Simulation summary

With DFT-LDA, we obtain for the neutral H interstitial in BaCuGa3 (space group I4mm) (25-atom cell, μ_i = μ_i(pure element)) (remark: doubtful: it includes the strain energy of another functional's geometry) a defect formation energy of -0.6 eV.

Calculations on the Ti3W (001) surface (space group Cmcm) (t_film = 4.4 Å) with PBEsol+DMFT yield a largest lasting moment of a d shell in the paramagnet of 0.237 μB, a largest instantaneous moment of a d shell of 1.671 μB and a mass enhancement of the quasiparticles of 1.205.

With r²SCAN, we obtain for the UBi2O6 (11-20) surface (space group P-3m1) (t_film = 5.8 Å) a surface energy of 0.4 J/m2.

With r²SCAN, we obtain for CaLa2Ir (space group R-3m) (remark: without LO-TO splitting) a top optical phonon of 134 cm-1.

Calculations on the Ti2PdCu2Zn2 (10-11) surface (space group R-3m) (t_film = 3.6 Å) with HSE yield a calculated band gap of 0.0 eV.

Calculations on a (11-20) film of ordered Ga0.75Al0.25P0.25Sb0.75 (film thickness ~8 Å, plane indexed on the ordered lattice, As replacing the outermost Sb atoms) with HSE yield a calculated band gap of 1.7 eV.

With GAM, we obtain for a neutral Mn monovacancy in manganese dioxide (space group Fd-3m) (calculated in a cell of 24 atoms) (remark: not the ground state) a net spin moment of the cell of 17 μB and a largest spin moment on one atom of 3.071 μB.

With DFT-LDA, we obtain for BSi2P (space group I-42d) a calculated smallest direct gap of 0.290 eV.

Calculations on substitutional Mo on the Ta site in TaPt9Cu2 (space group P4/mmm) (1-in-4 replacement) with GGA-PBEsol yield a substitution energy of 1.9 eV.

With SevenNet-l3i5 (machine-learned potential), we obtain for the ordered Mg0.75Zn0.25O (100) surface (space group Imm2) (t_film = 8.7 Å) a surface energy of 1.1 J/m2.

With GGA-PBEsol, we obtain for Sc3GeTe2 (space group C2/c) a volume of 23 Å³/atom.

Measurements on undoped GeTe (distorted rock salt, R3m) find a band gap of 0.6 eV. With HSE12, we obtain for substitutional Pb on the Ge site in alpha-germanium telluride (space group R3m) (1-in-27 replacement) a calculated widest gap near the Fermi level of 1.041 eV and a calculated gap between filled and empty levels of 1.041 eV.